First-principles data

Q: What does rev-vdW-DF2 give for dimorphite (tetraarsenic trisulfide) in Pnma?
A: The effective isotropic shear modulus μ is 5.53 GPa, the isotropic modulus of elasticity E is 14.0 GPa, the isotropic Poisson's ratio is 0.269, the elastic modulus C$_{11}$ is 17.6 GPa, the elastic modulus C$_{12}$ is 7.6 GPa and the elastic modulus C$_{13}$ is 6.7 GPa.

Q: What does BLYP give for zinc-blende aluminium antimonide?
A: The V/N is 31.5 Å³/atom.
Measurements on it find a volume of 28.86 Å³/atom (diffraction).

Q: What does optB88-vdW give for B1 manganese monoxide?
A: The V/N is 10.8 Å³/atom.
Measurements on it find a volume of 10.98 Å³/atom (diffraction).

Task: estimate the vdW-DF-cx result for hcp Mg in P63/mmc (remark: the same as without the splitting, since it has no polar mode).
Answer: highest vibrational frequency at Γ including longitudinal-transverse optical splitting 245 cm^-1

Q: What does BLYP give for triclinic zinc molybdenum oxide (remark: of the electrons alone, at long wavelengths)?
A: The refractive index (RI) is 1.88 and the optical birefringence is 0.0920.

Q: What does PBE give for Bi12GeO20 in I23 (remark: of the electrons alone, at long wavelengths)?
A: The refractive index (RI) is 2.48 and the optical birefringence is 0.000.
In experiments on it, the refractive index is 2.54 (single crystal, at 660 nm).

Task: estimate the vdW-DF2 result for rutile titania in P4$_{2}$/mnm.
Answer: formation enthalpy -3.36 eV atom⁻¹
When it is measured, the formation enthalpy is -943.9 kJ/mol (298 K, CODATA review of thermochemical data).

Q: What does PBE+D3 give for rock-salt titanium mononitride?
A: The ω$_{TO}$(Γ) is 538 cm^-1.

Q: What does r2SCAN, corrected for spin-orbit coupling give for defect chalcopyrite HgIn$_{2}$Te$_{4}$ in I$\bar{4}$?
A: The formation enthalpy is -0.41 eV atom⁻¹.

Task: estimate the HSEsol result for half-Heusler HfNiSn in F-43m.
Answer: lattice parameter a 6.020 angstrom
In experiments on it, a = 6.08 Å (half-Heusler, synchrotron powder XRD).

Q: What does HSEsol give for cubic BZO in Pm$\bar{3}$m?
A: The optical permittivity ε$_{opt}$ is 4.29.
When BaZrO3 (Pm-3m) is measured, the electronic permittivity is 4.

Q: What does optB88-vdW give for zinc-blende beryllium sulphide?
A: The calculated smallest direct gap is 5.69 eV.

Q: What does optB88-vdW give for half-Heusler BiGdPd?
A: The formation enthalpy is -0.95 eV atom⁻¹.

Task: estimate the revPBE+D3 result for Tl-2212 (Tl2212).
Answer: longitudinal velocity of sound 4.48 km/s, transverse sound speed c$_{T}$ 2.52 km/s and Debye temperature 338 K
Experiment gives it a Debye temperature of 254 K (Tl-2212, polycrystal, calorimetric, low-temperature limit, low-temperature specific heat).

Q: What does vdW-DF-cx give for L21 GeRu$_{2}$V?
A: The V/N is 13.2 Å³/atom.

Task: estimate the r2SCAN+D4 result for Dy2S3 in Pnma.
Answer: formation enthalpy -2.43 eV atom⁻¹